Calculated properties

| crystal | symmetry | case | observed | theory | result |
|---|---|---|---|---|---|
| BaCoSi(100) surface | P4/nmm, #129 | 9.7-Å-thick slab | - | r2SCAN+rVV10 | DOS near E$_F$ (about ±0.2 eV) 0.635 states/eV per atom; spin polarization P close to the Fermi level 4.12 %; maximum site-projected spin moment 0.081 μ_B |
| B1 KCl | - | - | longitudinal speed of sound 3.929 km/s (rock salt, single crystal, 298 K, Hill average of single-crystal elastic constants, ultrasonic pulse), transverse speed of sound 2.17 km/s (from the shear modulus and density), Debye temperature 224 K (273 K, from elastic constants) | AM05 | polycrystalline longitudinal sound velocity 3.857 km/s; transverse acoustic velocity v$_T$ in polycrystalline form 2.204 km/s; θ$_D$^el 229.2 K |
| ZnGeO3 | Pnma | Ag substituting for Ge, 1 in 8 | - | GW (G₀W₀@r2SCAN) | calculated E$_{gap}$ (HOMO-LUMO) 1.568 eV |
| Au$_4$In$_{10}$Bi | P$\bar{1}$, #2 | - | - | DFT (PBEsol) | DOS near E$_F$ (about ±0.4 eV) 0.370 states/eV per atom |